First-principles data

HSE06 hybrid DFT predicts that the Mg-Ni-Rh compound Mg4NiRh in P2/m has a density of states N(E) averaged over approximately EF ± 0.4 eV of 0.288 states/eV per atom, a maximum phonon frequency at Γ (simulation cell) of 331.6 cm-1 and a mixing energy relative to Mg2Rh and Mg2Ni in the I4/mmm structure of -7.520 meV atom⁻¹.

r2SCAN+rVV10 gives the nickel iron selenide NiFeSe2 in P-4m2 (remark: not the ground state; doubtful) an E_f of -0.29 eV atom⁻¹.

HSE06 hybrid DFT gives MnTl2Cl5Br in I4mm (keeping the Cs2MnCl5Br lattice) a computed Eg of 1.81 eV.

rVV10 gives Sn2Pb2S3Te in Amm2 a V/N of 28.2 A^3/atom.

DFT-LDA gives Ta2NbVS8 in Pmm2 (remark: doubtful: it includes the strain energy of another functional's geometry) an E_f of -1.14 eV atom⁻¹.

HSE06+BSE predicts that delafossite AlCuO2 in R-3m (under uniaxial strain of +1.6% in the [11-20] direction, other dimensions fixed) (remark: doubtful: the reference from which the result counts may be unsound) has an exciton binding energy (lowest direct state) of 0.627 eV.

r2SCAN+rVV10 predicts that the rhodium copper indium boride Rh2CuInB in P4/mmm has an E_f of -0.32 eV atom⁻¹.

r2SCAN meta-GGA gives OsBaAsO6 in P312 (remark: not the ground state) a computed Eg of 0.21 eV.

revPBE0 gives P in Amm2 ((001) in-plane biaxial strain of +1%) a computed Eg of 2.32 eV. Measurements on unstrained P (orthorhombic layered black phosphorus, Cmce) find a band gap of 0.3 eV (electrical measurements).

r2SCAN meta-GGA gives GaYSi2O7 in C2 a computed Eg of 4.94 eV.

SOGGA11-X predicts that Au3Na2KSbP in R3m ((0001) in-plane biaxial strain of +0.8%) has a computed minimum vertical band gap of 2.528 eV.

r2SCAN meta-GGA predicts that Al6PAs3Sb2 in P3m1 has a direction-averaged hole mass mh (harmonic mean) of 0.290 m_0.

WC gives CaRuAl2 in P4/mmm (on the lattice of CaRuGa2) a computed Eg of 0.00 eV.

HISS predicts that the indium scandium aluminum antimonide InScAl2Sb4 in I-4 (keeping the InGaAl2Sb4 lattice) has a computed minimum vertical band gap of 2.054 eV.

SevenNet-0 (machine-learned potential) gives Ta2NbWGe2Si6 in I4mm a V/N of 15.1 A^3/atom.

GW (G0W0@HSE06) predicts that CuKCs2F6 double perovskite has a computed Eg of 6.61 eV.

DFT (PBEsol) predicts that the Cr-Ga compound Cr3Ga in Fm-3m has a mass per unit volume of 7.611 g cm⁻³, a mean nearest-neighbour (NN) spacing of 2.519 Å, an a of 5.819 Å and a mean Cr-site bond distance (CN = 8) of 2.519 Å.

DFT (PBEsol) predicts that BaSiP2O8 in C2/m (at p = 3 GPa) has a static dielectric constant κ of 8.2.

LAK predicts that the sodium silver iron bromide NaAgFeBr4 in P2/m (remark: doubtful: it includes the strain energy of another functional's geometry) has an E_f of -1.10 eV atom⁻¹.

HISS predicts that Hg4MgSTe4 in Imm2 has a V/N of 32.1 A^3/atom.

PBEsol+DMFT gives RuSn in Pm-3m a largest long-lived d-shell local moment in the paramagnetic state of 0.067 μ_B, a maximum short-time (τ = 0) d-shell moment of 1.431 μ_B and a quasiparticle mass enhancement of 1.146.

r2SCAN meta-GGA gives CsPt2Se3 in R-3m a V/N of 28.9 A^3/atom.

DFT (PBEsol) gives the Au-Sn-In compound AuSn2In in P4/mmm a density of states N(E) averaged over approximately EF ± 0.2 eV of 0.393 states/eV per atom, a Hill shear modulus of 7.26 GPa, a modulus of elasticity (Hill average) of 21.05 GPa, an elastic stiffness coefficient c11 of 74.49 GPa, an elastic stiffness coefficient c12 of 66.72 GPa and an elastic stiffness coefficient c13 of 66.29 GPa.

SCAN gives the barium tantalum ruthenium arsenide BaTaRuAs2 in I-4m2 a density of states N(E) averaged over approximately EF ± 0.2 eV of 0.506 states/eV per atom.